DFT results

Sb in Im-3m by r²SCAN -> volume 26.8 Å³ per atom [experiment: Sb (R-3m): volume = 30.21 Å³/atom (299 K, diffraction)]
Ba2TaSnO6 in P4/mmm, No. 123 by GGA-PBE (remark: doubtful) -> density of states within about 0.2 eV of the Fermi level 0.065 states/eV per atom
ordered W0.5Mo0.5S2 in Pm, No. 6 by LDA -> density of states within about 0.4 eV of the Fermi level 0.317 states/eV per atom
BaMgOS in Cmcm, No. 63 by MACE-MPA-0 (machine-learned potential) -> shear modulus (Hill average) 30.31 GPa, Young's modulus (Hill average) 76.61 GPa, Poisson's ratio (Hill average) 0.264, longitudinal speed of sound in a polycrystal 4.772 km/s, transverse speed of sound in a polycrystal 2.702 km/s, elastic Debye temperature 324.4 K